{"compound": "WMoS2Se2", "space_group": "P-6m2", "method": "PBE+D3(BJ)", "remark": "without LO-TO splitting", "top zone-centre optical mode [1/cm]": 455}
{"compound": "Ta3Ru3P2", "space_group": "Pm", "method": "PET-OMat-S (machine-learned potential)", "remark": "doubtful: it relaxed to a cell whose proportions differ from the given one's by over 8%; without LO-TO splitting", "top zone-centre optical mode [1/cm]": 415}
{"compound": "Ba2OS", "space_group": "R-3m", "system": "under biaxial strain of +1% in the (0001) plane", "method": "PBEsol", "remark": "without LO-TO splitting", "top zone-centre optical mode [1/cm]": 285}
{"compound": "Fe3Co4Mn5", "space_group": "Pmmm", "method": "MACE-MPA-0 (machine-learned potential)", "remark": "without LO-TO splitting", "top zone-centre optical mode [1/cm]": 204}
{"compound": "InGaO3", "space_group": "R3c", "method": "r²SCAN", "remark": "without LO-TO splitting", "top zone-centre optical mode [1/cm]": 657}
{"compound": "BiAlO3", "space_group": "R3m", "method": "PBE+D3(BJ)", "remark": "without LO-TO splitting", "top zone-centre optical mode [1/cm]": 661}
{"compound": "Pb2ScNbO6", "space_group": "P4/mmm", "method": "PBEsol", "remark": "without LO-TO splitting", "top zone-centre optical mode [1/cm]": 747}
{"compound": "WMoO6", "space_group": "P4mm", "method": "PBE", "remark": "without LO-TO splitting", "top zone-centre optical mode [1/cm]": 986}
{"compound": "rock-salt ZrN", "method": "vdW-DF-cx", "remark": "without LO-TO splitting", "top zone-centre optical mode [1/cm]": 493}
{"compound": "1T-HfS2", "space_group": "P-3m1", "expt.": "highest zone-centre phonon 340.2 cm⁻¹ (1T, 300 K, Raman scattering)", "method": "MACE-MPA-0+D3(BJ) (machine-learned potential)", "remark": "without LO-TO splitting", "top zone-centre optical mode [1/cm]": 334}
{"compound": "GaCuS2", "space_group": "P3m1", "expt.": "GaCuS2 (chalcopyrite, I-42d): highest zone-centre phonon 372 cm⁻¹ (Raman spectroscopy)", "method": "PET-OMAD-S (machine-learned potential)", "remark": "without LO-TO splitting", "top zone-centre optical mode [1/cm]": 378}
{"compound": "SnHfSi2O8", "space_group": "Cmmm", "system": "at the lattice parameters of SnGeSi2O8", "method": "r²SCAN", "remark": "without LO-TO splitting", "top zone-centre optical mode [1/cm]": 985}